DFT results

Crystal  Symmetry  Theory  Remark  ω_max(Γ) [cm^-1]  experimental value
Pt2CuAl6  P-3m1  PET-MAD-S 1.6 (machine-learned potential)  without LO-TO splitting  291  -
RuCoCuAl3  Amm2, orthorhombic  PET-OMat-S (machine-learned potential)  without LO-TO splitting  370  -
FePt2Ni  Pmmm, orthorhombic  DFT (PBEsol)  without LO-TO splitting  239  -
ScZnAlO4  R3m, rhombohedral  MACE-MPA-0 (machine-learned potential)  without LO-TO splitting  665  -
Sn3GeS4Se4  P3m1  PBE+D3(BJ)  without LO-TO splitting  318  -
V2SeS  Pmmn, orthorhombic  SevenNet-0 (machine-learned potential)  without LO-TO splitting  355  -
YNbO4 (yttrium orthoniobate)  P21, monoclinic  MACE-MPA-0 (machine-learned potential)  without LO-TO splitting  721  YNbO4 (M fergusonite (monoclinic), C2/c): highest zone-centre phonon = 815 cm⁻¹ (powder, Raman-active modes only, Raman spectroscopy)
MgGeO3 (magnesium metagermanate)  C2/m, monoclinic  rigid-ion Morse (force field)  without LO-TO splitting  871  MgGeO3 (R-3): highest zone-centre phonon = 719 cm⁻¹ (powder, 293 K, Raman spectroscopy)
FeCoPtNi  P4mm, tetragonal  EAM (force field)  without LO-TO splitting  296  -
SnSiO4  C2221, orthorhombic  MACE-MPA-0+D3(BJ) (machine-learned potential)  without LO-TO splitting  979  -
CoAl2  I4/mmm  r2SCAN meta-GGA  without LO-TO splitting  475  -
Ta2Nb2Mo2C3  C2/m, monoclinic  PET-MAD-S 1.6 (machine-learned potential)  without LO-TO splitting  653  -